DFT results

In (P63/mmc), (0001) surface, 5.4 Å film | DFT (PBEsol) | E_vac − EF 4.09 eV [experiment: In (I4/mmm): work function 4.09 eV (polycrystal, photoelectric effect)]
N1 Zr1 (P6₃/mmc), (10-10)-oriented surface, 11.0-Å-thick slab | DFT (PBEsol) | E_vac − EF 4.01 eV [experiment: N1 Zr1 (Fm-3m): work function 3.9 eV]
B1 InN, (110)-oriented surface, 11.5-Å-thick slab | DFT (r2SCAN) | E_vac − EF 4.54 eV
B2 Cr1 Fe1 (Pmc2₁), (010)-oriented surface, 4.1-Å-thick slab | DFT (PBEsol) (remark: doubtful) | E_vac − EF 4.68 eV
1T-TiSe₂, nanosheet, thickness of 2 layers | optB86b-vdW | E_vac − EF 5.50 eV
Mo3 Se2 Te6 W1 (Pm), nanosheet, layer number N = 1 | DFT (r2SCAN) (remark: doubtful) | E_vac − EF 4.94 eV
TaNb2N3 (P-62m), (10-10) surface, 4.5 Å film | DFT (PBE) | E_vac − EF 4.09 eV
C2 Cr1 Ti1 (R-3m), (11-20)-oriented surface, 4.4-Å-thick slab | r2SCAN+rVV10 | E_vac − EF 4.38 eV
Au3 Na2, slab model of the (100) surface, ca. 7 Å thick, outermost gold exchanged for silver | DFT (PBE) | E_vac − EF 3.70 eV
HfN (P63/mmc), (10-10) surface, 10.9 Å film | DFT (PBE) | E_vac − EF 3.85 eV [experiment: HfN (Fm-3m): work function 3.7 eV]
BiSbSe2Te, neutral Sb vacancy in a sheet, 20-atom cell | DFT (PBEsol) (remark: doubtful) | E_vac − EF 5.57 eV
rhombohedral graphite (C), nanosheet, layer number N = 1 | HSE03 (remark: doubtful) | E_vac − EF 4.29 eV [experiment: C (bilayer graphene, P63/mmc): work function 4.69 eV (few layers, 2 layers, 300 K, scanning Kelvin probe microscopy)]
RbFeMo2O8 (P-3m1), (10-10) surface, 14.6 Å film | DFT (LDA) | E_vac − EF 5.17 eV
Ba2 Ge1 Si3 (Imm2), (010)-oriented surface, 4.7-Å-thick slab | DFT (PBEsol) | E_vac − EF 2.30 eV
WC-type NbN, (11-20)-oriented surface, 11.8-Å-thick slab | DFT (r2SCAN) | E_vac − EF 4.15 eV [experiment: NbN (phase not stated): work function 3.92 eV]
Mo1 Ta1 W1 (Cmmm), (010)-oriented surface, 20.3-Å-thick slab | DFT (PBE) | E_vac − EF 4.58 eV
trigonal Te (P3₁21), (0001)-oriented surface, 11.9-Å-thick slab | DFT (r2SCAN) | E_vac − EF 5.52 eV [experiment: Te (P3121): work function 4.7 eV (contact potential)]
N2 Nb1 Ta1 (P-6m2), (11-20)-oriented surface, 7.3-Å-thick slab | DFT (PBEsol) | E_vac − EF 4.30 eV
P2 W1 (Cmc2₁), (010)-oriented surface, 16.8-Å-thick slab | DFT (PBE) | E_vac − EF 4.94 eV
C1 Nb1, slab model of the (001) surface, with a thickness of about 11 Å | DFT (PBE) | E_vac − EF 3.65 eV
Cu1 Ni2 Sn1 (Ama2), (100)-oriented surface, 4.2-Å-thick slab | DFT (PBE) | E_vac − EF 4.59 eV
Hf2 S1 Se2 Te1, point defect Nb_Hf (next to 2 S, 2 Se and 2 Te) in a sheet, x_Nb = 12.5% | DFT (r2SCAN) (remark: doubtful) | E_vac − EF 4.98 eV
B4 Fe2 Mo1 (Immm), (001)-oriented surface, 6.3-Å-thick slab | DFT (PBEsol) | E_vac − EF 4.66 eV
InGa3Se4, Hg substituting for In in a sheet, 1 in 4 | PBEsol+D3 (remark: doubtful: a missing or small moment may come from starting with too little spin, or none) | E_vac − EF 5.26 eV
HfZr2CN2 (P-3m1), (10-10) surface, 11.2 Å film | DFT (PBE) | E_vac − EF 3.52 eV
Ga1 Sb1, slab model of the (100) surface, ca. 11 Å thick, outermost antimony exchanged for arsenic | vdW-DF-cx | E_vac − EF 4.64 eV
Cu1 O2 Sn1 (P4mm), nanosheet, thickness of 2 layers | PBE+D3(BJ)+U (remark: doubtful: the k-mesh, or the interpolation on it, may be too coarse) | E_vac − EF 5.24 eV
Ge3 Pt2 (Pnma), (001)-oriented surface, 9.3-Å-thick slab | DFT (r2SCAN) | E_vac − EF 4.73 eV
HfZrC2 (P4/mmm), (110) surface, 9.3 Å film | DFT (r2SCAN) | E_vac − EF 4.05 eV
hcp Re, (10-11)-oriented surface, 10.5-Å-thick slab | DFT (r2SCAN) | E_vac − EF 5.02 eV [experiment: work function 5.36 eV ((10-11) face, clean, annealed below 800 K, second of two surface structures; flat facet may raise measured value, probe-hole field emission)]
S-phase MgCuAl₂, (001)-oriented surface, 7.0-Å-thick slab | DFT (PBE) | E_vac − EF 3.90 eV
Al2 Cu1 Ni1 (P4/mmm), (110)-oriented surface, 6.2-Å-thick slab | DFT (PBE) | E_vac − EF 4.63 eV